Calculated properties

| Crystal | Symmetry | System | Functional | Result | experiment |
|---|---|---|---|---|---|
| CsLaP2S6 | P21/c | - | r²SCAN+U, at the ground state's structure | predicted Ce³⁺ 5d level position below the host CBM 0.38 eV | - |
| Ti2AuBe2 | P4/mbm, No. 127 | (201)-oriented surface | r2SCAN | electron work function 4.4 eV | - |
| Nb3Te2 | C2/m, No. 12 | - | r²SCAN+rVV10 | average volume per atom 21 Å3/atom | - |
| Sr2Ga7Ge | P4mm | - | r²SCAN+rVV10 | bulk elastic modulus 61 GPa | - |
| AuZn15Sn16Sb32 | P-4, No. 81 | - | PBEsol | total magnetic moment per atom 0.0 μB/atom | - |
| YAuTe2 | P-421m, No. 113 | - | r2SCAN | density ρ 7.77 g cm⁻³; signed distance to the hull of all other phases (positive above) 62 meV atom⁻¹; cohesive energy 4.04 eV per atom | - |
| AgCrHfS4 | Imma, No. 74 | - | r2SCAN | formation enthalpy -1.2 eV per atom | - |
| CaPd2Si2 | I4/mmm | - | r²SCANh | calculated bandgap energy 0.0 eV | - |
| Nb5Si3 (pentaniobium trisilicide) | I4/mcm, No. 140 | (111)-oriented surface | r2SCAN | surface energy σ 2.7 J m⁻² | - |
| SrAl4O7 (strontium dialuminate) | C2/c, No. 15 | - | HSE06 | calculated lowest direct bandgap 5.55 eV; calculated band gap including spin-orbit coupling 5.55 eV | SrAl4O7 (C2/c): optical gap = 5.11 eV (powder, doped with 15% Dy3+, combustion synthesis, UV absorption) |
| fcc zirconium | - | (111)-oriented surface | r2SCAN | electron work function 4.3 eV | Zr (P63/mmc): work function = 4 eV (polycrystal, preferred literature value) |
| 2H-gallium monosulfide | - | - | r²SCAN+D4 | average volume per atom 22 Å3/atom | volume = 21.57 Å³/atom (diffraction) |